According to r²SCAN0, the neutral point defect Mo_Se (site 3 of 7) in W3MoSe7Te [Cm, #8] (24-atom simulation cell) has a calculated largest gap near EF of 1.744 eV, a calculated HOMO-LUMO gap of 1.744 eV, a net μ_spin per cell of 2 Bohr magnetons and a maximum site-projected spin moment of 1.946 Bohr magnetons.
According to rSCAN, AlBN2 [Cm, #8] (with -0.5% equibiaxial strain parallel to (001) in the ordered crystal's frame) has a calculated largest gap near EF of 2.741 eV and a calculated HOMO-LUMO gap of 2.741 eV.
Experimentally, GaS (3-layer polytype, R-3m) has a band gap of 2.55 eV (film, room-temperature photoluminescence). At the PBE+D3(BJ) level, the neutral point defect Cu_i in GaS [R-3m, #166] (28-atom simulation cell) shows a calculated largest gap near EF of 1.244 eV and a calculated HOMO-LUMO gap of 0.000 eV.
In the lab, Mo2S3Se (alloy, P63/mmc) shows an optical gap of 1.79 eV (1 layer, photoluminescence). According to HSE06, Sb substituting for Se in Mo2S3Se [P3m1] (1 in 4) has a calculated largest gap near EF of 0.752 eV and a calculated HOMO-LUMO gap of 0.000 eV.
Experiment gives Cd0.8Zn0.2Te (alloy, F-43m) an optical gap of 1.57 eV (300 K, transmission cut-on energy, optical transmission). According to LDA, the point defect Sb_Te (site 5 of 5) in ordered Cd0.8Zn0.2Te [Cm, #8] (1/15 substitution) has a calculated largest gap near EF of 0.279 eV and a calculated HOMO-LUMO gap of 0.000 eV.
According to HSE06, the point defect Br_O (site 3 of 5) in Zn2VAsO7 [Cm, #8] (1/21 substitution) (remark: doubtful) has a calculated largest gap near EF of 2.783 eV.
According to HSE06@PBE, ordered WS0.25Se1.75 [Pm, #6] has a calculated largest gap near EF of 1.398 eV and a calculated HOMO-LUMO gap of 1.398 eV.
According to PBEsol, Li8BC7 [Fmm2, #42] (near pair) (remark: doubtful) has a calculated largest gap near EF of 0.708 eV.
According to WC, YAlN2 [R-3m, #166] has a calculated largest gap near EF of 0.557 eV and a calculated HOMO-LUMO gap of 0.557 eV.
At the mBJ level, the neutral point defect V_In (site 1 of 3) in In3Al2P3As2 [Cm, #8] (30-atom simulation cell) shows a calculated largest gap near EF of 1.438 eV and a calculated HOMO-LUMO gap of 0.000 eV.
In experiments on undoped SrTiO3 (Pm-3m), the band gap is 3.2 eV (298 K). According to r²SCAN, the point defect Ni_Ti in cubic SrTiO3 [Pm-3m, #221] (1/8 substitution) has a calculated largest gap near EF of 0.675 eV and a calculated HOMO-LUMO gap of 0.501 eV.
At the LAK level, the neutral point defect In_Al in ordered In0.5Al0.5Sb [P-4m2, #115] (32-atom simulation cell) shows a calculated largest gap near EF of 1.301 eV and a calculated HOMO-LUMO gap of 1.301 eV.
At the r²SCAN+rVV10 level, InAlPSb [R3m, #160] shows a calculated largest gap near EF of 0.489 eV and a calculated HOMO-LUMO gap of 0.489 eV.
Experiment gives GaTe0.5Se0.5 (alloy, monoclinic, C2/m) a band gap of 1.8 eV (nanostructure, photoluminescence). At the HSE06@PBE level, ordered GaTe0.5Se0.5 [P3m1, #156] shows a calculated largest gap near EF of 0.646 eV and a calculated HOMO-LUMO gap of 0.646 eV.
Measurements on SnSSe (alloy, P-3m1) find a band gap of 1.59 eV (nanostructure, diffuse reflectance). According to HSE06, the point defect P_Se in SnSSe [P2/m, #10] (1/8 substitution) (remark: doubtful) has a calculated largest gap near EF of 0.684 eV.
At the PBEsol level, the point defect Mn_Al (site 1 of 3) in ordered Ga0.625Al0.375N [P3m1, #156] (dopant: Mn, 11.1%) shows a calculated largest gap near EF of 1.109 eV and a calculated HOMO-LUMO gap of 0.000 eV.
At the PBE+D3 level, the neutral point defect Al_i in In2GaAlN4 [P21, #4] (32-atom simulation cell) shows a calculated largest gap near EF of 0.655 eV and a calculated HOMO-LUMO gap of 0.000 eV.
In experiments on unstrained BN (phase not stated), the band gap is 5.8 eV (298 K). At the HSE06@PBE level, BN [Cmc21, #36] ((11-20) biaxial strain, ε∥ = +1.6%) shows a calculated largest gap near EF of 6.518 eV and a calculated HOMO-LUMO gap of 6.518 eV.
In experiments on Al1.5Ga0.5O3 (alloy, R-3c), the band gap is 7.88 eV (film, XPS energy-loss onset). According to HSE06, the point defect Ti_Ga in ordered Al1.5Ga0.5O3 [R3, #146] (1/4 substitution) has a calculated largest gap near EF of 3.277 eV, a calculated HOMO-LUMO gap of 3.150 eV, a net μ_spin per cell of 1 Bohr magnetons and a maximum site-projected spin moment of 0.912 Bohr magnetons.
As measured, undoped CuAl0.5Ga0.5O2 (alloy, R-3m) has a band gap of 2.84 eV (optical absorption). At the r²SCAN level, the point defect Hg_Cu in Cu2AlGaO4 [P-3m1, #164] (1/8 substitution) (remark: doubtful) shows a calculated largest gap near EF of 0.554 eV.
Experimentally, SiC (P63mc) has a band gap of 3.2 eV (4H, scanning tunnelling spectroscopy). At the PBE+rVV10L level, 4H-SiC shows a calculated largest gap near EF of 2.179 eV and a calculated HOMO-LUMO gap of 2.179 eV.
In the lab, undoped SiO2 (quartz, P3121) shows a band gap of 9.0 eV (approximate). According to LAK, Ag substituting for Si (site 1 of 2) in SiO2 [I-4m2] (20% Ag) (remark: doubtful: the moment doesn't fit the electron count, so bands are partly filled on this k-mesh) has a calculated largest gap near EF of 4.387 eV and a calculated HOMO-LUMO gap of 0.000 eV.
At the PBE level, the point defect Fe_Zn (site 1 of 2) in Mg3CdZn2O6 [P3m1, #156] (1/6 substitution) (remark: doubtful: the moment doesn't fit the electron count, so bands are partly filled on this k-mesh) shows a calculated largest gap near EF of 0.892 eV and a calculated HOMO-LUMO gap of 0.000 eV.
Measurements on InGaZnO4 (R-3m) find a band gap of 3.27 eV (powder, optical gap). According to HSEsol, InGaZnO4 [R3m, #160] has a calculated largest gap near EF of 2.668 eV and a calculated HOMO-LUMO gap of 2.668 eV.
According to HSE03, In2ScAlO6 [P-6m2, #187] has a calculated largest gap near EF of 3.604 eV and a calculated HOMO-LUMO gap of 3.604 eV.
At the PBE+D4 level, the neutral point defect Cu_i in KCu3O2 [R-3m, #166] (24-atom simulation cell) shows a calculated largest gap near EF of 1.073 eV and a calculated HOMO-LUMO gap of 0.000 eV.
At the PBE0@PBE level, the point defect Si_Sb in Li3SbS3 [R-3, #148] (1/4 substitution) (remark: doubtful) shows a calculated largest gap near EF of 2.035 eV.
According to PBEsol, ordered Sc0.75In0.25N [R-3m, #166] has a calculated largest gap near EF of 0.592 eV and a calculated HOMO-LUMO gap of 0.592 eV.
Experiment gives Li3Sb (Fm-3m) a band gap of 1.25 eV (β). According to PBEsol, Li3Sb [Fm-3m] has a calculated largest gap near EF of 0.711 eV and a calculated HOMO-LUMO gap of 0.711 eV.
At the PBE level, a neutral O vacancy (site 2 of 2) in Li2TaNbO6 [R3] (40-atom cell) shows a calculated largest gap near EF of 3.006 eV and a calculated HOMO-LUMO gap of 0.371 eV.
In experiments on undoped KTa0.5Nb0.5O3 (alloy), the band gap is 3.6 eV. According to PBE, a neutral O vacancy (site 1 of 5) in K2TaNbO6 [Pm] (30-atom cell) (remark: doubtful: the moment doesn't fit the electron count, so bands are partly filled on this k-mesh) has a calculated largest gap near EF of 1.618 eV and a calculated HOMO-LUMO gap of 0.000 eV.
At the HSE06 level, β-Ge3N4 [P63/m] shows a calculated largest gap near EF of 3.236 eV and a calculated HOMO-LUMO gap of 3.236 eV.